| crystal | space group | system | theory | remark | result | experiment |
|---|---|---|---|---|---|---|
| LaAu2ZnSb | P4/nmm | - | r²SCAN | - | formation energy per atom -0.66 eV atom⁻¹ | - |
| Ti6O | P-31c | under biaxial strain of +1.2% in the (10-10) plane | r²SCAN | - | atomic volume 15.4 Å^3/atom | unstrained Ti6O (P-31c): volume = 15.49 Å³/atom (diffraction) |
| Au2AlGaS4 | I222 | - | LDA | - | atomic volume 20.1 Å^3/atom | - |
| CrGaF6 | P-3 | - | GGA-PBEsol | - | largest atomic spin magnetic moment 2.722 Bohr magnetons; relative energy E_rel (reference: R-3 ordering) -2.945 meV/atom | - |
| In5AlSb6 | Pm | - | PET-MAD-S 1.6 (machine-learned potential) | without LO-TO splitting | ω_max(Γ) 296 cm⁻¹ | - |
| Rb2GeH5F | I4mm | - | PET-MAD-S 1.6 (machine-learned potential) | without LO-TO splitting | ω_max(Γ) 1826 cm⁻¹ | - |
| beta-copper gallium oxide | - | - | HSE06 | - | longest Cu–neighbour distance in the first coordination sphere 2.345 Å | - |
| WNiP | P-62m | uniaxial strain ∥ [0001]: -1.2% | r²SCAN | - | mean density of states in a window of roughly ±0.2 eV centred on E_F 0.668 states/eV per atom; strain energy E_s 1.126 meV/atom; tension-positive uniaxial stress -2.530 GPa | - |
| SiCP2 | Pmn2_1 | - | r2SCAN+D3(BJ) | - | crystallographic density D_x 2.914 g/cm^3; mean nearest-neighbour (NN) spacing 1.888 Å; cell parameter a 3.221 Å; unit-cell edge length b 5.495 Å; lattice constant c 6.569 Å | - |
| Au2CuIn | P4/mmm | - | PET-OMAD-S (machine-learned potential) | - | bulk modulus B 112 GPa | - |
| TiMnPtAl | F-43m | - | GGA-PBEsol | - | atomic volume 13.4 Å^3/atom | - |
| TiNbSb | I4/mmm | - | GGA-PBEsol | - | mean density of states in a window of roughly ±0.2 eV centred on E_F 0.713 states/eV per atom; polycrystalline shear modulus in the Voigt-Reuss-Hill approximation 33.14 GPa; VRH Young's modulus 91.82 GPa; energy per atom referenced to the I4mm structure -55.86 meV/atom; ν_VRH 0.385 | - |